Calculated properties

Within r2SCAN+D3(BJ), Pt1 S4 Sn1 in #12 is found to have a density of 5.878 g/cm³, a mean distance to the nearest neighbour of 2.420 Å and a mean distance from Pt to its 6 nearest neighbours of 2.396 Å.
Within DFT-PBEsol, ZnGaNS in Pmc21 is found to have a density of 5.039 g/cm³, a mean distance to the nearest neighbour of 2.044 Å, a lattice constant a of 3.348 Å, a lattice constant b of 6.156 Å, a lattice constant c of 5.794 Å and a mean distance from S to its 4 nearest neighbours of 2.342 Å.
Br2 O4 Pb2 Sn1 Te1 in #38 was studied in hybrid DFT (HSE06), where its density equals 7.179 g/cm³, its mean distance to the nearest neighbour equals 2.376 Å, its lattice constant a equals 5.545 Å, its lattice constant b equals 5.674 Å, its lattice constant c equals 13.01 Å and its mean distance from Pb to its 4 nearest neighbours equals 2.553 Å.
As1 B5 Bi1 P2 Sb1 in #1 was studied in hybrid DFT (HSE06), where its density equals 5.959 g/cm³, its mean distance to the nearest neighbour equals 2.038 Å, its lattice constant a equals 4.888 Å, its lattice constant b equals 5.946 Å, its lattice constant c equals 6.004 Å and its mean distance from Sb to its 4 nearest neighbours equals 2.242 Å.
Within DFT (r2SCAN), TiNbMn4 in P-3m1 (remark: doubtful: the cells may be in different spin or electronic states, so their differences needn't come from the stated change) is found to have a density of 7.892 g/cm³, a mean distance to the nearest neighbour of 2.469 Å, a lattice constant a of 4.743 Å and a lattice constant c of 7.788 Å.
Within rev-vdW-DF2, Mo1 Se8 V2 W1 in #8 is found to have a density of 7.015 g/cm³, a mean distance to the nearest neighbour of 2.493 Å, a lattice constant a of 12.78 Å, a lattice constant b of 3.311 Å, a lattice constant c of 11.47 Å and a β of the conventional cell of 98.75 °.
Within DFT-PBEsol, Ru1 Te3 V1 in #148 is found to have a density of 7.938 g/cm³, a mean distance to the nearest neighbour of 2.644 Å, a lattice constant a of 6.937 Å, a lattice constant c of 16.11 Å, a mean distance from Ru to its 6 nearest neighbours of 2.664 Å and a mean distance from V to its 6 nearest neighbours of 2.687 Å.
Within DFT (r2SCAN), Ag3 Au3 In4 Pd3 Sn2 in #146 is found to have a density of 10.64 g/cm³, a mean distance to the nearest neighbour of 2.736 Å, a mean distance from Sn to its 6 nearest neighbours of 2.908 Å and a mean distance from In to its 6 nearest neighbours of 2.775 Å.
Ba1 Sb4 Sn2 Sr1 Zn2 in #8 was studied in DFT (r2SCAN), where its density equals 5.806 g/cm³, its mean distance to the nearest neighbour equals 2.949 Å, its lattice constant a equals 17.56 Å, its lattice constant b equals 4.743 Å, its lattice constant c equals 7.420 Å and its β of the conventional cell equals 90.03 °.
Within DFT-PBEsol, BaSr3Sn2O8 in Cm is found to have a density of 5.974 g/cm³, a mean distance to the nearest neighbour of 2.169 Å, a lattice constant a of 12.63 Å, a lattice constant b of 5.763 Å, a lattice constant c of 5.848 Å and a β of the conventional cell of 90.17 °.
Co4 Fe8 Ge3 Si1 in #215 was studied in DFT-PBEsol, where its density equals 8.747 g/cm³, its mean distance to the nearest neighbour equals 2.414 Å, its lattice constant a equals 5.607 Å, its mean distance from Ge to its 8 nearest neighbours equals 2.437 Å and its mean distance from Si to its 8 nearest neighbours equals 2.401 Å.
Within DFT (r2SCAN), Hf1 Nb1 Pt14 in #65 is found to have a density of 19.92 g/cm³, a mean distance to the nearest neighbour of 2.775 Å, a lattice constant a of 5.608 Å, a lattice constant b of 15.93 Å, a lattice constant c of 5.605 Å and a mean distance from Hf to its 12 nearest neighbours of 2.791 Å.
Within DFT (r2SCAN), Pt12 Ta3 V1 in #42 is found to have a density of 19.77 g/cm³, a mean distance to the nearest neighbour of 2.751 Å, a lattice constant a of 9.113 Å, a lattice constant b of 11.11 Å, a lattice constant c of 9.740 Å and a mean distance from V to its 12 nearest neighbours of 2.776 Å.
Al1 Ge2 In1 O7 in #74 was studied in hybrid DFT (HSE06), where its density equals 6.152 g/cm³, its mean distance to the nearest neighbour equals 1.900 Å, its lattice constant a equals 6.650 Å, its lattice constant b equals 6.754 Å, its lattice constant c equals 9.592 Å and its mean distance from In to its 2 nearest neighbours equals 2.215 Å.
Within DFT (r2SCAN), Ba3SrPt8Ge2Sb6 in Fmm2 is found to have a density of 10.50 g/cm³, a mean distance to the nearest neighbour of 2.832 Å, a lattice constant a of 9.387 Å, a lattice constant b of 9.399 Å, a lattice constant c of 21.05 Å and a mean distance from Ba to its 18 nearest neighbours of 3.604 Å.
Ba4SbAs3 in P1 was studied in DFT (r2SCAN), where its density equals 5.248 g/cm³, its mean distance to the nearest neighbour equals 2.948 Å, its lattice constant a equals 6.388 Å, its lattice constant b equals 6.960 Å, its lattice constant c equals 6.990 Å and its mean distance from Sb to its nearest neighbour equals 2.679 Å.
Within DFT (r2SCAN), Sc1 Si1 Te5 Y4 in #12 is found to have a density of 5.334 g/cm³, a mean distance to the nearest neighbour of 2.922 Å, a lattice constant a of 13.48 Å, a lattice constant b of 6.078 Å, a lattice constant c of 8.562 Å and a β of the conventional cell of 108.8 °.
Within DFT (r2SCAN), In3 P2 Sb1 in #8 is found to have a density of 5.105 g/cm³, a mean distance to the nearest neighbour of 2.603 Å, a lattice constant a of 16.06 Å, a lattice constant b of 4.316 Å, a lattice constant c of 10.30 Å and a β of the conventional cell of 105.7 °.
Within hybrid DFT (HSE06), SrBi2S6 in P-31m is found to have a density of 4.602 g/cm³, a mean distance to the nearest neighbour of 2.647 Å and a mean distance from Sr to its 6 nearest neighbours of 3.050 Å.
Cs6RbKAu4P4 in Cm was studied in hybrid DFT (HSE06), where its density equals 5.509 g/cm³, its mean distance to the nearest neighbour equals 2.997 Å, its lattice constant a equals 13.02 Å, its lattice constant b equals 13.40 Å, its lattice constant c equals 7.641 Å and its β of the conventional cell equals 124.0 °.
Within hybrid DFT (HSE06), As1 Cd2 Sb3 Si2 in #5 is found to have a density of 5.248 g/cm³, a mean distance to the nearest neighbour of 2.531 Å, a lattice constant a of 13.19 Å, a lattice constant b of 6.263 Å, a lattice constant c of 6.204 Å and a β of the conventional cell of 117.0 °.
Pt9 Ti1 Zr2 in #164 was studied in DFT (r2SCAN), where its density equals 17.27 g/cm³, its mean distance to the nearest neighbour equals 2.798 Å, its lattice constant a equals 5.649 Å, its lattice constant c equals 6.911 Å, its mean distance from Ti to its 12 nearest neighbours equals 2.806 Å and its mean distance from Zr to its 12 nearest neighbours equals 2.832 Å.
B2 Sc2 Ta1 in #15 was studied in DFT (r2SCAN), where its density equals 5.949 g/cm³, its mean distance to the nearest neighbour equals 2.296 Å, its lattice constant a equals 5.800 Å, its lattice constant b equals 10.13 Å, its lattice constant c equals 5.841 Å and its β of the conventional cell equals 108.0 °.
F1 H7 Lu8 O8 in #160 was studied in hybrid DFT (HSE06), where its density equals 9.009 g/cm³, its mean distance to the nearest neighbour equals 2.210 Å, its lattice constant a equals 7.384 Å, its lattice constant c equals 18.20 Å, its mean distance from F to its 10 nearest neighbours equals 2.485 Å and its mean distance from H to its 10 nearest neighbours equals 2.459 Å.
Within DFT (r2SCAN), Ba1 Cu2 O2 in #141 is found to have a density of 5.969 g/cm³, a mean distance to the nearest neighbour of 1.992 Å, a lattice constant a of 5.726 Å, a lattice constant c of 10.06 Å and a mean distance from Cu to its 2 nearest neighbours of 1.834 Å. In the lab, Ba1 Cu2 O2 (I41/amd) shows a = 5.722, c = 10.064 Å (diffraction).
Within DFT (r2SCAN), Ti4In5AgAl6 in Fmmm is found to have a density of 6.051 g/cm³, a mean distance to the nearest neighbour of 2.854 Å, a lattice constant a of 8.254 Å, a lattice constant b of 8.340 Å, a lattice constant c of 16.51 Å and a mean distance from Ag to its 12 nearest neighbours of 2.954 Å.
C2 Mn1 Pt1 V4 in #71 was studied in DFT (r2SCAN), where its density equals 8.973 g/cm³, its mean distance to the nearest neighbour equals 2.146 Å, its lattice constant a equals 3.067 Å, its lattice constant b equals 5.369 Å, its lattice constant c equals 10.74 Å and its mean distance from V to its 2 nearest neighbours equals 2.075 Å.
Within DFT-PBEsol, Mn6Fe3CoNi2 in Cm is found to have a density of 9.192 g/cm³, a mean distance to the nearest neighbour of 2.386 Å, a lattice constant a of 8.895 Å, a lattice constant b of 7.301 Å, a lattice constant c of 4.259 Å and a β of the conventional cell of 118.4 °.
Within hybrid DFT (HSE06), Al1 Ga1 O6 Y2 in #14 is found to have a density of 5.830 g/cm³, a mean distance to the nearest neighbour of 1.983 Å, a lattice constant a of 5.208 Å, a lattice constant b of 5.439 Å, a lattice constant c of 9.088 Å and a β of the conventional cell of 124.9 °.
Within DFT (r2SCAN), Cr1 Fe8 Mo1 Rh2 in #115 (remark: doubtful) is found to have a density of 8.601 g/cm³, a mean distance to the nearest neighbour of 2.511 Å, a mean distance from Cr to its 16 nearest neighbours of 2.832 Å and a mean distance from Mo to its 16 nearest neighbours of 2.836 Å.
Within hybrid DFT (HSE06), Mg2Sn3O8 in C2/m is found to have a density of 5.477 g/cm³, a mean distance to the nearest neighbour of 2.032 Å, a lattice constant a of 10.03 Å, a lattice constant b of 6.121 Å, a lattice constant c of 5.350 Å and a β of the conventional cell of 100.5 °.
Within DFT (r2SCAN), Cd5 Pb1 Se2 Sn4 Te8 in #38 is found to have a density of 6.802 g/cm³, a mean distance to the nearest neighbour of 2.939 Å, a lattice constant a of 6.228 Å, a lattice constant b of 6.230 Å, a lattice constant c of 30.48 Å and a mean distance from Pb to its 6 nearest neighbours of 3.153 Å.